formula	space group	case	theory	remark	result	experimental value
MgCdZn$_{2}$Te$_{4}$	I$\bar{4}$2m	temperature: 300	Boltzmann equation in PET-MAD, on a structure that the potential relaxed and DFT didn't	-	mean lattice thermal conductivity at 300 K by the Boltzmann equation in a learned potential 7.61 W/(m K); lattice thermal conductivity in its best direction at 300 K by the Boltzmann equation in a learned potential 7.90 W/(m K); lattice thermal conductivity in its worst direction at 300 K by the Boltzmann equation in a learned potential 7.04 W/(m K); ratio of the best direction's lattice thermal conductivity to the worst's at 300 K by the Boltzmann equation in a learned potential 1.12; mean lattice thermal conductivity with one isotope of each element at 300 K by the Boltzmann equation in a learned potential 7.84 W/(m K); mean width of the phonons, as a share of their frequency, at 300 K by the Boltzmann equation in a learned potential 1.03 %	-
Ni$_{4}$AlSi$_{3}$	R3	-	DFT (PBEsol)	-	shear modulus 69 GPa; Young's modulus 185 GPa	-
BaAs$_{2}$P	C2/m	-	r2SCAN+rVV10	-	magnetic moment 0.00 μB/atom	-
LiCaP	Pnma	-	r2SCAN+U	-	formation energy -1.20 eV/atom	-
A15 Zr3Sn	Pm-3n	(210) surface	r2SCAN meta-GGA	-	work function 3.81 eV	-
orthoferrite SmFeO$_{3}$	Pnma	-	r2SCAN+U	-	volume 11.7 Å³/atom	volume 11.63 Å³/atom (diffraction)
BaIrIn$_{6}$(101) slab	P4/mmm	-	r2SCAN meta-GGA	-	surface energy 0.71 J/m2	-
ZrNb$_{2}$C$_{3}$	Immm	-	r2SCAN meta-GGA	-	resistivity at 300 K of a square wire 8 nm wide in r2SCAN, with any correction for spin-orbit coupling 31.9 μΩ cm; Drude lifetime of the electrons at 300 K in r2SCAN, with any correction for spin-orbit coupling 5.3 fs; phonon-limited resistivity at 77 K by Ziman's formula 2.79 μΩ cm; plasma energy in r2SCAN, with any correction for spin-orbit coupling 6.11 eV; rise of the phonon-limited resistivity with temperature at 300 K in r2SCAN, with any correction for spin-orbit coupling 0.424 % per K; ratio of the highest to the lowest resistivity by direction in r2SCAN, with any correction for spin-orbit coupling 1.21	-
CuC$_{2}$NH$_{5}$I	P$\bar{1}$	-	HSE06+D3	-	magnetic moment 0.00 μB/atom	-
Ca2V3O8	C2/m	-	Boltzmann equation in r2SCAN+U	without scattering by spins	ratio of the best direction's lattice thermal conductivity to the worst's at 300 K by the Boltzmann equation in r2SCAN+U 1.16; lattice thermal conductivity in its worst direction at 300 K by the Boltzmann equation in r2SCAN+U 5.50 W/(m K); mean lattice thermal conductivity at 300 K by the Boltzmann equation in r2SCAN+U 5.81 W/(m K); mean lattice thermal conductivity in r2SCAN+U at 300 K in grains of 50 nm 3.6 W/(m K)	-
Cd$_{2}$Sn$_{2}$Bi$_{3}$P	C2	temperature: 300, mass of: Bi, mass: 121.8	Boltzmann equation in r2SCAN+rVV10, with Bi's mass set to 121.8	without scattering by electrons; metallic, and in good metals electrons carry most of the heat; the lattice part leaves out scattering by electrons, so may be too high	mean lattice thermal conductivity at 300 K by the Boltzmann equation in r2SCAN, with one element's mass changed 1.17 W/(m K); lattice thermal conductivity in its best direction at 300 K by the Boltzmann equation in r2SCAN, with one element's mass changed 1.26 W/(m K); lattice thermal conductivity in its worst direction at 300 K by the Boltzmann equation in r2SCAN, with one element's mass changed 1.05 W/(m K); ratio of the best direction's lattice thermal conductivity to the worst's at 300 K by the Boltzmann equation in r2SCAN, with one element's mass changed 1.20; mean lattice thermal conductivity with one isotope of each element at 300 K by the Boltzmann equation in r2SCAN, with one element's mass changed 1.17 W/(m K); lattice thermal conductivity along a at 300 K by the Boltzmann equation in r2SCAN, with one element's mass changed 1.12 W/(m K)	-
TlCu2Se2	I4/mmm	-	r2SCAN+rVV10	-	density 7.86 g/cm³; energy above competing phases -48 meV/atom; cohesive energy 3.52 eV/atom; states at Fermi level 0.43 per eV per atom	-